| Compound | Space group | Case | Theory | Remark | Result | experiment |
|---|---|---|---|---|---|---|
| TiBi₂AlO₆ | R-3, #148 | (11-20) surface plane, 8.3 Å film | r²SCAN | - | specific surface energy 0.8 J m-2 | - |
| HfZrSe₃Te | P2₁/m, #11 | 2D form, 1 layer | PET-OMat-S (machine-learned potential) | doubtful: it includes the strain energy of another functional's geometry | enthalpy of formation -1.2 eV atom⁻¹ | - |
| HfZr2N4 | I-42d | - | r²SCAN | - | bulk modulus 127 GPa | - |
| ZnO | - | (11-20) surface plane, 8.2 Å film | MACE-MPA-0+D3(BJ) (machine-learned potential) | - | specific surface energy 1.3 J m-2 | - |
| rock salt LuBi | - | (001) surface plane, 6.1 Å film | r²SCAN | - | theoretical E_g 0.0 eV | bulk LuBi (Fm-3m): band gap 0 eV (metallic, no gap) |
| CrF₂ | P2₁/c, #14 | (001) surface plane, 4.7 Å film | PBE | - | largest local spin magnetic moment μ_spin 3.781 Bohr magnetons | - |
| GeScSbSe₄ | R3m, #160 | - | vdW-DF-cx | - | cell volume per atom 25 A^3/atom | - |
| cubic BaF2 | Fm-3m | - | WC | - | enthalpy of formation -4.1 eV atom⁻¹ | formation enthalpy -1207.1 kJ/mol (298 K) |
| Ti4ZnSiC2 | P-6m2 | neutral Ti vacancy (site 2 of 2), 32-atom cell, from the pure elements | PBE | - | formation energy E_f 4.5 eV | - |
| AlCu | - | (11-20) film, about 10 Å thick, with Sn for the outermost Al | LDA+SOC | - | theoretical E_g 0.0 eV | - |
| FePtNi₂ | P-6m2, #187 | - | PBE | - | cell volume per atom 13 A^3/atom | - |
| CrPSe₄ | C2/m, #12 | 2D form, 2 layers | HSE06 | - | ionisation energy 5.9 eV | - |
| rutile HfO2 | P42/mnm | (001) surface, 8.0 Å film | PBEsol | - | theoretical min. direct gap 3.222 eV | bulk HfO2 (phase not stated): smallest direct gap 5.9 eV |
| AlBP₂ | C2/m, #12 | S atom occupying a P lattice site (S_P) (next to 1 Al, 2 B and 1 P), 1 in 24 | r2SCAN+rVV10 | - | substitution energy 0.9 eV | - |
| AlB2-type MoB₂ | - | neutral vacancy on the Mo sublattice (V_Mo), 24-atom cell, B-rich | r²SCAN | - | formation energy E_f -0.9 eV | - |
| C54-TiSi₂ | - | (001) surface plane, 8.5 Å film | PBE | - | near-Fermi-level density of states (DOS, window half-width ≈ 0.2 eV) 0.763 states/eV per atom | - |
| Ga₂PAs | C2/m, #12 | (100) surface plane, 19.7 Å film | PBE | - | mean NN distance 2.391 Å; film thickness (nucleus to nucleus) 18.31 Å; shortest nearest-neighbor distance 2.234 Å | - |
| In₃GaSe₄ | Pm, #6 | 2D form, 2 layers | r2SCAN+D3(BJ) | doubtful | ionisation energy 6.0 eV | - |
| NaLiCu₂O₂ | Immm, #71 | - | PBEsol | - | enthalpy of formation -1.0 eV atom⁻¹ | - |
| ZnS | R3m, #160 | As atom occupying a S lattice site (As_S), under -1% of biaxial strain in the (111) plane, 1 in 16 | PBEsol | - | length of lattice vector a 3.748 Å; unit cell dimension c 9.392 Å; average nearest-neighbor distance at the 4-coordinate dopant site 2.360 Å; relative change in mean atomic volume 0.587 % | - |
| Na₇LiSe₄ | P-43m, #215 | - | r2SCAN+D3(BJ) | - | low-frequency dielectric constant 7 | - |
| MnFe₃ | Cmmm, #65 | - | LDA | - | near-Fermi-level density of states (DOS, window half-width ≈ 0.4 eV) 1.179 states/eV per atom; spin polarization around the Fermi energy 37.58 %; largest local spin magnetic moment μ_spin 2.250 Bohr magnetons | - |
| In₂Te₅ | I4/m, #87 | - | LDA+SOC | - | conduction-band effective mass 0.30 m0 | - |
| SrBiS₂F | P4/nmm, #129 | 2D form, 2 layers | LDA | doubtful: the k-points may have missed a band edge, or a crossing of bands | theoretical min. direct gap 0.610 eV | SrBiS2F (P4/nmm): optical gap 1.07 eV (at an unstated temperature, by optical absorption, on a powder) |
| TaNbN₂ | Pm, #6 | neutral vacancy on the N sublattice (V_N) (site 3 of 6), 24-atom cell | PBE | - | average outward relaxation of the first-neighbor shell around the defect 0.013 Å; largest displacement of a host atom 0.017 Å | - |
| wurtzite InN | P63mc | Cd substituting for In, 25% Cd | PBEsol | - | length of lattice vector a 3.532 Å; unit cell dimension c 5.789 Å; average nearest-neighbor distance at the 4-coordinate dopant site 2.203 Å; relative change in mean atomic volume 0.894 % | - |
| Sb₂SeTe₂ | C2/m, #12 | (010) surface plane, 4.2 Å film | PBE | doubtful: it includes the strain energy of another functional's geometry | specific surface energy 0.2 J m-2 | - |
| TiSnS4 | C2/m | - | optB88-vdW | - | near-Fermi-level density of states (DOS, window half-width ≈ 0.2 eV) 0.210 states/eV per atom | - |
| TiVSi₄ | F222, #22 | - | PBE | - | near-Fermi-level density of states (DOS, window half-width ≈ 0.2 eV) 0.327 states/eV per atom | - |
| CuPt-ordered InGaSb₂ | - | (11-20) surface plane, 9.1 Å film | PBE | - | specific surface energy 0.4 J m-2 | - |
| Ru₃Al₂Si | P-3m1, #164 | - | LDA | doubtful: it includes the strain energy of another functional's geometry | enthalpy of formation -0.7 eV atom⁻¹ | - |
| P-AuBr | - | 2D form, 1 layer | PBE+D3 | - | theoretical E_g 2.2 eV | - |